Formula	Space group	Theory	Volume per atom [Å³/atom]	observed
Nd3 S4	I-42d, no. 122	r²SCAN+rVV10	22.6	Nd3 S4 (I-43d): volume 22.13 Å³/atom (diffraction)